Formula	Space group	System	experiment	Theory	Remark	Result
Mn$_3$PtNi$_4$	No. 65	Fe-on-Pt substitution, on 1 of 4 sublattice sites	-	r2SCAN	-	N(E) within ~0.4 eV of E$_F$ 0.563 states/eV per atom; spin polarisation near the Fermi level -38.08 %; total spin moment m$_s$ of the cell 60.46 Bohr magnetons; maximum local spin moment 3.801 Bohr magnetons
CaNbPd6	P4/mmm	neutral Ca vacancy, 32-atom cell	-	optB88-vdW	doubtful	N(E) within ~0.4 eV of E$_F$ 0.618 states/eV per atom
Pd$_7$ZnSb$_2$As$_2$	No. 139	-	-	HSE06	-	N(E) within ~0.4 eV of E$_F$ 0.337 states/eV per atom
ScHfPd4Pt2	P-4m2	-	-	r²SCAN+rVV10	-	N(E) within ~0.4 eV of E$_F$ 0.476 states/eV per atom
Mg2InN	R-3m	neutral Mg vacancy, 28-atom cell	-	r2SCAN	doubtful	N(E) within ~0.4 eV of E$_F$ 0.232 states/eV per atom
RhCoAl$_2$	No. 123	-	-	r2SCAN	doubtful	N(E) within ~0.4 eV of E$_F$ 0.259 states/eV per atom; spin polarisation near the Fermi level 29.50 %; maximum local spin moment 0.854 Bohr magnetons
Ag5Cu4	I4/mmm	-	-	HSEsol	-	N(E) within ~0.4 eV of E$_F$ 0.244 states/eV per atom
V$_3$Ni	No. 223	Sb-on-Ni substitution, doped with 25% antimony	-	rev-vdW-DF2	-	N(E) within ~0.4 eV of E$_F$ 1.413 states/eV per atom
AlB2-type MnB2	P6/mmm	-	ordered moment 2.6 μB (powder, for Mn, neutron diffraction)	PBEsol	-	N(E) within ~0.4 eV of E$_F$ 0.269 states/eV per atom; maximum local spin moment 2.135 Bohr magnetons
Y$_2$PdCu$_3$Ga$_4$	No. 115	-	-	r²SCAN+SOC	-	N(E) within ~0.4 eV of E$_F$ 0.458 states/eV per atom
FeCoPtNi	I-4m2	neutral Ni-on-Co antisite, 32-atom cell	-	PBEsol	-	N(E) within ~0.4 eV of E$_F$ 0.969 states/eV per atom; spin polarisation near the Fermi level -42.58 %; total spin moment m$_s$ of the cell 43.04 Bohr magnetons; maximum local spin moment 2.857 Bohr magnetons
TiS	P63/mmc	Se substituting for S, 4.17% Se	-	r2SCAN	-	N(E) within ~0.4 eV of E$_F$ 0.615 states/eV per atom
Ag$_5$AuGe$_2$	No. 38	-	-	r²SCAN-L	-	N(E) within ~0.4 eV of E$_F$ 0.291 states/eV per atom
Sc$_2$C (discandium carbide)	No. 164	N-on-C substitution, on 1 of 9 sublattice sites	-	LDA	-	N(E) within ~0.4 eV of E$_F$ 0.884 states/eV per atom
ZrTiZn4	F-43m	Ni substituting for Zn, 1 in 16	-	PBEsol	-	N(E) within ~0.4 eV of E$_F$ 0.729 states/eV per atom; spin polarisation near the Fermi level -3.86 %; maximum local spin moment 1.213 Bohr magnetons
MgPtAl$_5$	No. 123	-	-	PBEsol	-	N(E) within ~0.4 eV of E$_F$ 0.340 states/eV per atom
BaAuZnIn	No. 160	Cd-on-In substitution, on 1 of 8 sublattice sites	-	PBEsol	-	N(E) within ~0.4 eV of E$_F$ 0.634 states/eV per atom
Y7Pt3	P63mc	neutral H interstitial, 40-atom cell	-	PBEsol	doubtful: the cells may differ in a second way, such as a distortion that only some of them made, so their differences needn't come from the stated change	N(E) within ~0.4 eV of E$_F$ 1.197 states/eV per atom
SnSi7C2Ge6	Imm2	neutral Sn-on-Si antisite (next to 2 C and 2 Ge), 32-atom cell	-	HSE06	-	N(E) within ~0.4 eV of E$_F$ 0.134 states/eV per atom
Pd$_3$NiZn$_2$	No. 65	-	-	HSE06	-	N(E) within ~0.4 eV of E$_F$ 0.233 states/eV per atom; spin polarisation near the Fermi level -1.98 %; maximum local spin moment 1.032 Bohr magnetons
Cu$_2$HgSnS$_2$Te$_2$	No. 5	-	-	LDA	doubtful: the average over energy may be far from the value at the Fermi level itself, and can even change the other way	N(E) within ~0.4 eV of E$_F$ 0.147 states/eV per atom
Rh$_4$NiPdZn$_6$	No. 139	-	-	WC	-	N(E) within ~0.4 eV of E$_F$ 0.606 states/eV per atom
Ca$_2$Mg$_3$Y	No. 123	Zn-on-Mg substitution (14-fold site), on 1 of 12 sublattice sites	-	vdW-DF-cx	-	N(E) within ~0.4 eV of E$_F$ 0.900 states/eV per atom
GaGe$_2$Sb	No. 122	-	-	r²SCAN+D3(BJ)	-	N(E) within ~0.4 eV of E$_F$ 0.045 states/eV per atom